Simulation summary

Pt by PBEsol → room-temperature resistivity 8.3 μΩ-cm [measured: resistivity = 10.5 μΩ cm (bulk)]
ZnO by PBEsol → mh* (harmonic average over directions) 0.391 mₑ [measured: hole mass = 0.59 m_e (wurtzite)]
cubic LuTl3 [Pm-3m] by LDA → theoretical bandgap 0.00 eV
hexagonal IrAg [P-6m2] by r²SCAN → formation energy from the elements 0.38 eV atom⁻¹
rhombohedral RbLuS2 [R-3m] by r²SCAN → electron effective mass 0.51 mₑ
hexagonal TaMo2CN2 [P-6m2] by PET-MAD-S 1.6 (machine-learned potential) → average volume per atom 10.5 A^3/atom
CdO [Fm-3m], +1.5% biaxial strain in the (111) plane by LDA (remark: doubtful) → electronic DOS in a window of about ±0.2 eV centered on the Fermi energy 0.047 states/eV per atom
rock salt MgSe by r2SCAN+D3(BJ) → theoretical bandgap 2.48 eV [measured: MgSe (zincblende, F-43m): band gap = 4.0 eV]
MgPbSe2 [R-3m] by PBEsol → mh* (harmonic average over directions) 0.248 mₑ, G_VRH 30.71 GPa, VRH-averaged elastic modulus E 78.55 GPa, elastic tensor component C11 93.69 GPa, elastic tensor component C12 36.58 GPa
trigonal ScAlN2 [P3m1], biaxially strained by -1.5% in the (0001) plane by LAK → mh* (harmonic average over directions) 2.246 mₑ, E_strain 6.262 meV per atom, average in-plane stress (tensile positive) -4.713 GPa
rhombohedral LiScS2 [R-3m], at a pressure of 4 GPa by optB88-vdW → mh* (harmonic average over directions) 0.688 mₑ
hexagonal Lu [P6_3/mmc], at a pressure of 0.5 GPa by PBEsol → Debye temperature derived from elastic moduli 202.1 K [measured: Lu (hcp, P63/mmc) at ambient pressure: Debye temperature = 184 K (from elastic constants)]
trigonal Cd3Se2Te [P-3m1] by PET-OMAD-S (machine-learned potential) → K0 62 GPa
beta-AgBiSe2 by PBEsol → K0 69 GPa
tetragonal HfNbC2 [P4/mmm] by revPBE → average volume per atom 12.0 A^3/atom
C15 HfZn2 [Fd-3m] by PBEsol → average volume per atom 15.8 A^3/atom [measured: volume = 16.34 Å³/atom (diffraction)]
AlAs, ε_[001] = -1%, uniaxial by r²SCAN → mh* (harmonic average over directions) 0.269 mₑ, E_strain 0.590 meV per atom, uniaxial stress (tension positive) -0.799 GPa
delafossite CuInO2, at a pressure of 1.5 GPa by HSEsol → theoretical minimum direct energy gap 2.682 eV
orthorhombic NbC [Cmcm] by r²SCAN → average volume per atom 12.4 A^3/atom [measured: NbC (Fm-3m): volume = 11.16 Å³/atom (diffraction)]
orthorhombic HfTiGe2Si2 [F222] by r²SCAN → electronic DOS in a window of about ±0.2 eV centered on the Fermi energy 0.319 states/eV per atom, G_VRH 101.3 GPa, VRH-averaged elastic modulus E 242.0 GPa, direction-averaged ωp 5.404 eV, bulk resistivity × MFP, directional mean 12.99 10⁻¹⁶ Ω m², Poisson's ratio (Voigt–Reuss–Hill average) 0.195
tetragonal TaTiMo [I4mm] by SevenNet-0 (machine-learned potential) → lowest zone-center optical phonon frequency (negative if imaginary) 105.9 cm-1
orthorhombic Hf2TiC3 [Immm] by PBEsol → formation energy from the elements -0.95 eV atom⁻¹
InAl2P2As [I-4m2] by PET-OMAD-S (machine-learned potential) → K0 71 GPa
cubic Cu4ICl3 [P-43m] by PBE → K0 45 GPa